Simulation summary

| formula | space group | case | method | remark | result | expt. |
|---|---|---|---|---|---|---|
| zinc-blende ZnS | F-43m | - | PBE+D3 | - | cell volume per atom 19.5 Å³/atom | volume 20.51 Å³/atom (diffraction) |
| Sr4CuCoN4(100) slab | C2/m | film thickness 6.2 Å | DFT (PBE) | - | electron affinity (EA) 1.20 eV | - |
| W2MoSi6 | Immm | - | DFT (PBE) | - | formation energy from the elements -0.39 eV atom⁻¹ | - |
| WN | P63/mmc | (10-10) surface, 9.8 Å film | DFT (PBEsol) | - | mean nearest-neighbour distance 2.123 angstrom; distance between the top and bottom atomic planes of the slab 8.598 angstrom; shortest interatomic distance 2.100 angstrom | - |
| delafossite AuAlO2 | R-3m | - | DFT (PBEsol) | - | formation energy from the elements -1.98 eV atom⁻¹ | - |
| GaAl5Sb6 | P3m1 | Al_i^0, 48-atom simulation cell, with respect to the elemental phases | PET-OMat-S+D3(BJ) (machine-learned potential) | - | formation energy 1.23 eV | - |
| Ga2NAs(11-20) slab | P3m1 | film thickness 7.2 Å | DFT (PBEsol) | - | electron affinity (EA) 4.22 eV | - |
| In6P4AsSb | Cm | Se_P (site 1 of 4), 12.5% Se doping | DFT (r2SCAN) | - | unit cell dimension a 22.37 angstrom; b-axis length 4.329 angstrom; lattice parameter c 7.464 angstrom; ⟨d_NN⟩ (dopant site, 4-fold coordination) 2.766 angstrom; ΔV_atom/V_atom 2.469 % | - |
| Si4GeC3 | P-43m | P substituting for Ge, 1 in 4 | vdW-DF2 | doubtful: it includes the strain energy of another functional's geometry | substitutional energy -2.13 eV | - |
| AlV(11-20) slab | P-6m2 | film thickness 6.8 Å | DFT (PBEsol) | - | mean nearest-neighbour distance 2.530 angstrom; distance between the top and bottom atomic planes of the slab 5.564 angstrom; shortest interatomic distance 2.383 angstrom | - |
| CuCrS2(11-20) slab | R3m | film thickness 5.2 Å | DFT (PBEsol) | - | WF 4.99 eV | - |
| Pt3Ge2 | Cmcm | Bi_Ge (7-fold site), 8.33% Bi doping | DFT (PBEsol) | - | average DOS within approximately ±0.4 eV of the Fermi level 0.374 states/eV per atom | - |
| CdHgSTe | R3m | Ag_Cd, substitution level 1/7 | hybrid DFT (HSE06) | - | largest atomic spin magnetic moment 0.227 μ_B | - |
| NiAgAl2(010) slab | C2/m | film thickness 5.7 Å | DFT (PBE) | - | average DOS within approximately ±0.2 eV of the Fermi level 0.560 states/eV per atom | - |
| double perovskite Ba2YNbO6(110) slab | - | film thickness 6.0 Å | DFT (PBE) | - | theoretical bandgap 2.25 eV | bulk Ba2YNbO6 (Fm-3m): band gap 3.8 eV (powder, diffuse reflectance) |
| ScInN2 | I41/amd | Cd substituting for In, 12.5% Cd | revTPSS | doubtful | theoretical max. energy gap near E_F 0.932 eV | - |
| Sc2Al3InN6 | C2/m | - | DFT (r2SCAN) | - | cell volume per atom 10.3 Å³/atom | - |
| PtPdSe2S2 | P21/c | - | HSE06@PBE | - | theoretical bandgap 1.07 eV | - |
| α-WSi2(110) slab | - | film thickness 9.0 Å | DFT (PBEsol) | doubtful: it includes the strain energy of another functional's geometry | surface energy σ 2.52 J m⁻² | - |
| KRbAu2 | Fm-3m | neutral Rb-on-K antisite, 32-atom cell, from the pure elements | SevenNet-l3i5 (machine-learned potential) | - | formation energy 0.03 eV | - |
| AgCuIn2S4 | I-4 | (100) surface, 11.2 Å film | DFT (PBEsol) | - | electron affinity (EA) 4.14 eV | - |
| AgCoNiAl3(11-20) slab | P3m1 | film thickness 4.2 Å | DFT (r2SCAN) | - | WF 4.63 eV | - |
| MgZn5O6 | P3m1 | neutral Li interstitial, 36-atom cell, from the pure elements | DFT (PBEsol) | doubtful: it includes the strain energy of another functional's geometry | formation energy -0.32 eV | - |
| K2CaC2O6 | R-3m | Sr substituting for K, 1 in 8 | DFT (PBE) | - | theoretical max. energy gap near E_F 3.621 eV; theoretical occupied-unoccupied gap 0.121 eV | - |